DFT results

[LDA (VWN)] BiSbSTe2 (space group #160): calculated band gap = 0.4 eV
[PBEsol] GeSi8C3 (space group #156), neutral C vacancy defect (site 2 of 3), 36-atom cell: mean radial shift ⟨Δr⟩ of the defect's first neighbours (negative if inward) = -0.219 angstrom, greatest distance moved by any host atom = 1.459 angstrom
[r2SCAN+D3(BJ)-ATM+SOC] 2H-molybdenum disulfide (space group #194), As substitutional on S, under +0.75% of biaxial strain in the (0001) plane, 1 in 16: substitution energy E_sub = 2.1 eV
[LDA] diamond cubic silicon, (110) slab, 5.8 Å film, hydrogen-capped: IP = 5.0 eV
[PBEsol] TiTa2NbO8 (space group #44), (010) slab, 3.4 Å film: work function Φ = 5.1 eV
[PBE+D3(BJ)] MoTe2 (space group P21/m), sheet, 2 layers: work function Φ = 4.4 eV [experimental value: MoTe2 (1T' (monoclinic), P21/m): work function 4.5 eV (film, UPS)]
[PET-MAD-S 1.6 (machine-learned potential)] LaB2C2 (space group #12), neutral B self-interstitial, 30-atom cell, from the pure elements: defect formation enthalpy ΔH_f = 1.4 eV
[r2SCAN] GeSi5 (space group #44), neutral Ge vacancy defect, 30-atom cell, Si-rich (remark: doubtful: it includes the strain energy of another functional's geometry): defect formation enthalpy ΔH_f = 4.1 eV
[r2SCAN+rVV10] TaMoS4 (space group #187), Nb substitutional on Ta, 1 in 4 (remark: doubtful): electronic density of states near the Fermi level (within about 0.4 eV) = 0.324 states/eV per atom
[PBE] NbMoB4 (space group P6/mmm), neutral Nb vacancy, 24-atom cell: electronic density of states near the Fermi level (within about 0.4 eV) = 0.357 states/eV per atom
[revPBE+D3(BJ)] NaCl-type lithium bromide, (001) slab, 16.2 Å film: calculated minimum direct band gap = 5.336 eV [experimental value: bulk LiBr (rock salt, Fm-3m): band gap 7.6 eV (mostly low-temperature values)]
[PBE] BaSi (barium monosilicide) (space group #63): formation energy = -0.4 eV atom⁻¹ [experimental value: formation enthalpy -100.2 kJ/mol (powder, Knudsen effusion vapour pressures)]
[GLLB-SC] ZnSiN2 (zinc silicon nitride) (space group #160): m_h* (harmonic average over directions) = 0.864 m_0
[PBE0@PBE] anatase hafnium oxide, Nb substitutional on Hf, under -0.5% of biaxial strain in the (001) plane, 1 in 10: calculated width of the largest electronic gap close to E_F = 4.462 eV, calculated electronic gap between occupied and empty levels = 2.331 eV, total magnetization of the cell = 1 μ_B, highest spin magnetic moment among all atomic sites = 0.648 μ_B [experimental value: undoped HfO2 (phase not stated): band gap 5.68 eV]
[optB88-vdW] LiScS2 (space group #166): calculated minimum direct band gap = 2.381 eV
[rev-vdW-DF2] PbSnO2 (space group P4mm), sheet, 3 layers: average nearest-neighbor distance ⟨d_NN⟩ = 2.278 angstrom, thickness between the outermost atoms = 12.54 angstrom, mean interlayer distance = 5.079 angstrom
[PBE+D3(BJ)] NiTe2 (nickel ditelluride) (space group #12): volume = 22 Å^3/atom [experimental value: NiTe2 (P-3m1): volume 22.94 Å³/atom (diffraction)]
[PBE] GaAlN2 (space group P3m1): a = 3.173 angstrom, cell parameter along the c axis = 5.145 angstrom
[PET-OMat-S+D3(BJ) (machine-learned potential)] B20 cobalt monosilicide (space group #198), Zn substitutional on Si, 1 in 16: substitution energy E_sub = 1.3 eV
[PET-OMat-S (machine-learned potential)] CdMnTe2 (space group #31) (remark: not the ground state): bulk modulus B = 37 GPa [experimental value: Cd0.5Mn0.5Te (alloy, zincblende, F-43m): bulk modulus 40 GPa (ultrasonic)]
[PBE+D3(BJ)] AuSb2 (gold diantimonide) (space group #205): electronic density of states near the Fermi level (within about 0.4 eV) = 0.419 states/eV per atom
[PBEsol] SrS2 (strontium disulfide) (space group #140), neutral S vacancy defect, 24-atom cell, S-rich: defect formation enthalpy ΔH_f = 1.1 eV
[optB88-vdW] ordered Ge0.3Si0.7 (space group #44), As substitutional on Ge (site 1 of 3), 16.7% As: calculated width of the largest electronic gap close to E_F = 0.541 eV, calculated electronic gap between occupied and empty levels = 0.000 eV [experimental value: Ge0.3Si0.7 (alloy, amorphous): optical gap 1.5 eV (film, hydrogenated (a-SiGe:H), Tauc plot)]
[HSE06@PBE] Cd2ZnS2Se (space group #44), (010) slab, 12.2 Å film: electron affinity χ = 4.0 eV
[PBEsol] Mg2ZnCd3O6 (space group Cm): isotropic shear modulus μ (Hill approximation) = 26.96 GPa, aggregate Young's modulus Y (VRH) = 74.85 GPa, maximum phonon frequency at Γ (simulation cell) = 566.0 1/cm, formation energy referenced to the P3m1 phases of MgZn2O3 and MgCd2O3 = 7.477 meV per atom, isotropic Poisson ratio (VRH) = 0.388, longitudinal sound velocity v_l (polycrystalline) = 5.195 km/s
[LDA] ordered CuS0.5Te0.5 (space group #99), Sb substitutional on S, 25% Sb: electronic density of states near the Fermi level (within about 0.4 eV) = 0.504 states/eV per atom
[PET-MAD-S 1.6 (machine-learned potential)] Sr2TiNbO6 (space group #87), Ca substitutional on Sr, 1 in 6: substitution energy E_sub = 0.5 eV
[SevenNet-0 (machine-learned potential)] ordered Ba0.75Ca0.25H2 (space group #221), neutral H vacancy defect, 48-atom cell, from the pure elements: defect formation enthalpy ΔH_f = 0.2 eV
[CHGNet 0.3.0 (machine-learned potential)] Li2TaNbO6 (space group #146): Debye temperature Θ_D from the average sound velocity = 442.8 K
[r2SCAN] Zr3GeO8 (space group Cmmm), Sb substituting for Zr (site 1 of 2), 1 in 12: substitution energy E_sub = 7.4 eV
[PBE+D3(BJ)] Sb2Se3 (antimony selenide) (space group #62), neutral Se vacancy defect (2-fold site), 40-atom cell: mean radial shift ⟨Δr⟩ of the defect's first neighbours (negative if inward) = -0.217 angstrom, greatest distance moved by any host atom = 0.224 angstrom
[PBE] wurtzite HgS (space group P63mc), Ga substituting for Hg, 1 in 18: substitution energy E_sub = -0.9 eV